Computed values

beta-Sn3N4, under biaxial strain of +1% in the (0001) plane; HSE06 hybrid DFT; calculated direct band gap: 1.258 eV [observed: unstrained Sn3N4 (Fd-3m): band gap = 1.6 eV (powder, soft X-ray absorption and emission spectroscopy)]